Simulation summary

Compound & Symmetry & Case & Functional & Remark & Result & measured \\
\hline
BaSeS₃ & No. 11 & - & GLLB-SC & - & calculated band gap 2.10 eV & - \\
4H-SiC & P63mc & neutral C vacancy (site 1 of 2), 72-atom cell & GGA-PBE & - & mean outward relaxation of the nearest neighbours around the defect -0.011 Å; max. displacement of host atoms 0.041 Å & - \\
Ge4SSeTe2 & Cm & (010) surface, 10.0 Å film & GGA-PBE & doubtful: it includes the strain energy of another functional's geometry & surface energy per unit area 0.23 J/m^2 & - \\
silicon & No. 206 & - & GGA-PBE & - & V/N 18.4 Å^3/atom & volume 18.26 Å³/atom (diffraction) \\
ordered AlSb₀.₅As₀.₅ & No. 115 & Ge_As, 1/8 substitution & MS2 & doubtful: it includes the strain energy of another functional's geometry & substitutional energy 1.72 eV & - \\
Zr₄C₃N & No. 221 & - & GGA-PBE & - & N(E) within ~0.4 eV of E_F 0.198 states/eV per atom & - \\
Nb₂CN & No. 166 & - & GGA-PBE & - & N(E) within ~0.2 eV of E_F 0.311 states/eV per atom; Fermi velocity averaged over the Fermi surface 7.452 10⁵ m/s & - \\
In₃AlGa₂N₆ & No. 8 & - & GFN1-xTB (tight binding) & - & bulk modulus B_0 85 GPa & - \\